Calculated properties

formula  space group  case  theory  remark  result  experiment
Co3Ti3GeSi2  P-62m, No. 189  -  revTPSS  -  density of electronic states g(E) within roughly 0.2 eV on either side of the Fermi level 0.755 states/eV per atom  -
VAlAs2Br2  I-4m2, No. 119  +1% biaxial strain in the (001) plane  PBEsol  doubtful  density of electronic states g(E) within roughly 0.2 eV on either side of the Fermi level 0.982 states/eV per atom; strain energy per atom 2.261 meV per atom; mean in-plane stress (negative in compression) 1.470 GPa  -
L10 FeNi  P4/mmm, No. 123  started as Cmmm  r2SCAN  -  density of electronic states g(E) within roughly 0.2 eV on either side of the Fermi level 0.572 states/eV per atom; degree of spin polarisation around EF -51.35 %; max. atomic spin moment ms 3.032 Bohr magnetons  Fe0.5Ni0.5 (alloy, Fm-3m): ordered moment 2.54 μB (single crystal, for Fe, 300 K, disordered, neutron scattering)
IrWO6  P4/mmm, No. 123  -1% biaxial strain in the (100) plane  PBE  -  density of electronic states g(E) within roughly 0.2 eV on either side of the Fermi level 0.391 states/eV per atom; strain energy per atom 3.591 meV per atom; mean in-plane stress (negative in compression) -4.124 GPa  -
ZnInMn6N2  P4/mmm, No. 123  -  PBE  -  density of electronic states g(E) within roughly 0.2 eV on either side of the Fermi level 0.725 states/eV per atom; degree of spin polarisation around EF -17.95 %; max. atomic spin moment ms 1.850 Bohr magnetons  ZnInMn6N2 (alloy, Pm-3m): ordered moment 2.49 μB (for Mn, 10 K, neutron powder diffraction)
ordered Sr0.5Ca0.5AlO3  P4/mmm, No. 123  +0.75% uniaxial strain along [001]  LDA (VWN)  -  density of electronic states g(E) within roughly 0.2 eV on either side of the Fermi level 0.644 states/eV per atom  -
WTiGe2Si2  C2, No. 5  -  PBE  -  density of electronic states g(E) within roughly 0.2 eV on either side of the Fermi level 0.399 states/eV per atom  -
Mn2InB2  Cmmm  +3.6% shear strain between [001] and [100]  PBEsol  -  density of electronic states g(E) within roughly 0.2 eV on either side of the Fermi level 0.725 states/eV per atom; strain energy per atom 5.263 meV per atom; shear stress σs 4.623 GPa  -